First-principles data

DFT (PBE) predicts that MnI2 in P-3m1 has a lattice parameter along the a axis of 4.156 Å and a unit cell dimension c of 7.743 Å. In experiments on it, a = 4.16 Å. r2SCAN meta-GGA gives TlPbI3 in Cmcm a formation energy per atom of -0.78 eV per atom. MS2 gives 1T-CrTe2 a longitudinal sound velocity of 2.91 km/s, a transverse elastic wave velocity of 1.54 km/s and a ΘD of 170 K. revPBE+D3 predicts that monoclinic CuMnO2 has an elastic modulus C33 of 358 GPa, an elastic modulus C44 of 26.5 GPa and an elastic modulus C66 of 38.4 GPa.